Computed values

crystal	space group	method	result	experiment
CuBS2	P2_1, #4	HSE06	theoretical band gap 1.98 eV	CuBS2 (I-42d): band gap = 3.61 eV (powder, UV-Vis diffuse reflectance)
Ca2MgAu3Zn4	P-4m2, #115	r2SCAN	resistivity times mean free path along worst axis 20.5 ×10⁻¹⁶ Ω m²	-
Ag5ZnGa2	Pbam, #55	r2SCAN	width of hyperbolic range 0.00 eV; mean interband ε2 from 800 to 2500 nm 34	-
LaYPtAu	Amm2, #38	r2SCAN	resistivity times mean free path along worst axis 21.9 ×10⁻¹⁶ Ω m²	-
Rb2NiMnSe4	Fddd	r²SCAN+rVV10	volume 28.3 Å³ per atom	-
SrRuGe3	P63/mmc	r2SCAN	mean Bader basin volume (Sr) 17.2 Å³; mean Bader basin volume (Ru) 18.2 Å³; mean Bader basin volume (Ge) 20.5 Å³	-
LaMgGa2Al2	P-3m1, #164	r2SCAN	states at the Fermi level 0.32 per eV per atom	-
YPd5Al2	I4/mmm, #139	r2SCAN	absorption of a small sphere in water (400 to 700 nm) 14 μm²/μm³; absorption of a small sphere in water (700 to 1350 nm) 5.5 μm²/μm³	-
La5Co2Pd	I4/mcm, #140	r2SCAN	electrons per atom (filled shells, La 5d) 2.3; band centre from the Fermi level (filled shells, La 5d) -1.71 eV; electrons per atom (filled shells, La 4f) 0.2; band centre from the Fermi level (filled shells, La 4f) -1.28 eV; electrons per atom (filled shells, Co 3d) 7.9; band centre from the Fermi level (filled shells, Co 3d) -1.58 eV	-
SrCaAg4In2	R-3m, #166	r2SCAN	unscreened plasma energy of free electrons 5.69 eV; least unscreened plasma energy over polarisations 4.89 eV; lowest plasmon 9.67 eV; plasmonic quality −ε1/ε2 at 633 nm 1.4; sunlight absorbed by an opaque piece 29 %; daylight through a 10 nm film 50 %	-
ErCu4Al8	I4/mmm, #139	r2SCAN	colour CIELAB (L*) 84; colour CIELAB (a*) 0.00; colour CIELAB (b*) -1; colour CIELAB (C*) 1	-
Ce2MnO2Te2	C2/m	r2SCAN	volume 22.3 Å³ per atom	-